Calculated properties

LDA run on PtAgCu4 (Pm) finished: calculated band-gap energy = 0.0 eV
GFN1-xTB (tight binding) run on GaB5N3P3 (P3m1, no. 156), at 3 GPa finished: calculated band-gap energy = 0.0 eV
r²SCAN run on ordered Ti0.5Zr0.5O2 (Cmmm, no. 65) finished: calculated band-gap energy = 2.5 eV [experiment: Ti0.5Zr0.5O2 (alloy, Pbcn): band gap 3.65 eV (diffuse reflectance at room temperature)]
rev-vdW-DF2 run on Ge2SbAlTe5 (P3m1, no. 156) finished: calculated band-gap energy = 0.0 eV
HSE06@PBE run on ordered Sn0.25Si0.75 (P-4m2, no. 115) finished: calculated band-gap energy = 0.7 eV
PBE run on AlGa2InSe6 (R3, no. 146), +0.8% biaxial strain in the (0001) plane finished: calculated band-gap energy = 0.0 eV
PBE0@PBE run on Sn2LaKO6 (P4/mmm, no. 123) finished: calculated band-gap energy = 3.9 eV
PW91 run on PbGeSi4 (Imm2, no. 44) (remark: doubtful: so small a gap may close between the k-points) finished: calculated band-gap energy = 0.1 eV
r2SCAN0 run on orthorhombic TiCaO3, +0.5% uniaxial strain along [001] finished: calculated band-gap energy = 4.9 eV [experiment: unstrained TiCaO3 (Pnma): band gap 3.4 eV]
PBEsol run on MgKSb (P4/nmm, no. 129), -4.5% biaxial strain in the (110) plane, other dimensions held finished: calculated band-gap energy = 1.2 eV
PBE+D4 run on ordered InTe0.5Se0.5 (Cm, no. 8), -0.8% uniaxial strain along [100] finished: calculated band-gap energy = 0.2 eV
PBE run on epsilon-InSe finished: calculated band-gap energy = 0.3 eV [experiment: band gap 1.31 eV (4 K, near-band-edge photoluminescence peak)]
GW (G0W0@LDA) run on h-BN finished: calculated band-gap energy = 4.9 eV [experiment: band gap 5.97 eV (h-BN, approximate)]
PBEsol run on W2LiO4 (Fd-3m, no. 227), at 6 GPa finished: calculated band-gap energy = 0.0 eV
r2SCAN+D3(BJ) run on ordered W0.5Mo0.5Te2 (P2_1/m, no. 11) finished: calculated band-gap energy = 0.0 eV
PBE run on Ga2In6Te7S (Amm2, no. 38), -2% uniaxial strain along [100] finished: calculated band-gap energy = 0.0 eV
r²SCAN run on ZnK6Se4 (P6_3mc, no. 186), at 1 GPa finished: calculated band-gap energy = 2.2 eV
LAK run on MoSeTe, ultrathin sheet, +0.5% biaxial strain in its plane finished: calculated band-gap energy = 1.2 eV
r2SCAN+D3(BJ) run on cinnabar (HgS), -2.25% biaxial strain in the (10-10) plane finished: calculated band-gap energy = 1.3 eV [experiment: unstrained HgS (α (cinnabar, hexagonal), P3121): band gap 2.0 eV]
HSEsol run on Mg6SSe3Te2 (P3m1, no. 156) finished: calculated band-gap energy = 2.4 eV
HSE06 run on low quartz (SiO2) finished: calculated band-gap energy = 7.5 eV [experiment: band gap 9.0 eV (quartz, approximate)]
HSE06 run on zincblende Si0.5Ge0.5 (F-43m, no. 216) finished: calculated band-gap energy = 1.2 eV [experiment: Si0.5Ge0.5 (alloy, amorphous): optical gap 1.45 eV (film, hydrogenated a-Si,Ge:H, about 50 at.% Ge, glow discharge, Tauc plot)]
PBE0 run on SnSi2CO8 (C2, no. 5) finished: calculated band-gap energy = 5.8 eV
HSE06@PBE run on NaBiS2 (R-3m), -1.5% biaxial strain in the (0001) plane finished: calculated band-gap energy = 2.2 eV [experiment: NaBiS2 (alloy, Fm-3m): band gap 1.4 eV (nanostructure, optical absorption)]